Calculated properties

- cubic F6 Fe1 Nb1 [No. 225], FM: GGA-PBEsol cell volume per atom 15.9 Å³ per atom [experiment: F6 Fe1 Nb1 (R-3): volume = 14.92 Å³/atom (diffraction)]
- monoclinic Br1 C3 N1 [No. 11]: HSE06+D3 cell volume per atom 20.4 Å³ per atom
- Hf2PtSi2 [C2/m]: r²SCAN cell volume per atom 16.6 Å³ per atom
- Mo, -2.25% equibiaxial strain in (111): spline MEAM (force field) cell volume per atom 15.5 Å³ per atom [experiment: unstrained Mo (Im-3m): volume = 15.57 Å³/atom (diffraction)]
- monoclinic C10H4Br2N4S4 [No. 14], at 2 gigapascals: r²SCAN+D3(BJ) cell volume per atom 13.4 Å³ per atom [experiment: C10H4Br2N4S4 (P21/c) at ambient pressure: volume = 15.41 Å³/atom (296 K, diffraction)]
- trigonal S1 Se5 Sn5 Te4 [No. 156]: rev-vdW-DF2 cell volume per atom 28.1 Å³ per atom
- monoclinic Cd2 Pb4 S1 Se4 Te1 [No. 5], +1.6% equibiaxial strain in (100): r²SCAN cell volume per atom 28.3 Å³ per atom
- beta-H2NiO2: r²SCAN+rVV10 cell volume per atom 7.4 Å³ per atom [experiment: volume = 7.80 Å³/atom (293 K, diffraction)]
- orthorhombic Co1 Ni3 [No. 59]: SevenNet-l3i5 (machine-learned potential) cell volume per atom 10.9 Å³ per atom
- trigonal Cs3 Na3 Sb2 [No. 156]: GGA-PBEsol cell volume per atom 41.6 Å³ per atom
- BeP2 [P21/c]: HSE cell volume per atom 16.1 Å³ per atom
- tetragonal Ag1 In4 Ta5 [No. 123], at 4 gigapascals: PET-OMAD-S (machine-learned potential) cell volume per atom 18.0 Å³ per atom